Computed values

Task: estimate the PBEsol result for Mo3In (Pm-3n).
Answer: volume 16 Å³/atom

Q: What does PBEsol give for YZrP₂ (C2/m, No. 12)?
A: The volume is 20 Å³/atom.

Q: What does PBEsol give for Mg₂Zn₄S₅Te (P3, No. 143)?
A: The volume is 22 Å³/atom.

When unstrained Bi2O3 (P-421c) is measured, the volume is 16.88 Å³/atom (diffraction).
Task: estimate the r2SCANh+SOC result for HP-bismuth trioxide (biaxially strained by -1.6% in the (101̄0) plane).
Answer: volume 16 Å³/atom

Q: What does rigid-ion Morse (force field) give for Mg₅ZnO₆ (P3̄m1, No. 164) (biaxially strained by +0.75% in the (0001) plane)?
A: The volume is 10 Å³/atom.

Q: What does r2SCAN give for Ir₂CoNiGe₈ (I4/mmm, No. 139)?
A: The volume is 16 Å³/atom.

Task: estimate the r2SCAN+rVV10 result for LuMoN3 (Ama2).
Answer: volume 14 Å³/atom

Task: estimate the LDA result for Ra2ZnSeO6 (Fm-3m).
Answer: volume 13 Å³/atom

Task: estimate the HSE06 result for SrFeRhP2 (I-4m2).
Answer: volume 17 Å³/atom

Task: estimate the r2SCAN result for CdSnGeO₅ (C2/c, No. 15).
Answer: volume 13 Å³/atom

As measured, As2Te3 (C2/m) has a volume of 28.47 Å³/atom (diffraction).
Q: What does r2SCAN+D3(BJ) give for rhombohedral arsenic(III) telluride?
A: The volume is 28 Å³/atom.

Task: estimate the MS-B86bl result for Cu2In (Cmcm) (at 4 GPa).
Answer: volume 14 Å³/atom

Q: What does PBEsol give for Mg₄GaSn (P4/mmm, No. 123)?
A: The volume is 24 Å³/atom.

Q: What does PBEsol give for Sc6B2InSn (Fm-3m)?
A: The volume is 20 Å³/atom.

Q: What does HISS+SOC give for Ga₃AlBP₅ (R3m, No. 160)?
A: The volume is 18 Å³/atom.

Q: What does r2SCAN+rVV10 give for GaBr₂I (P1̄, No. 2) (under an applied pressure of 2 GPa)?
A: The volume is 31 Å³/atom.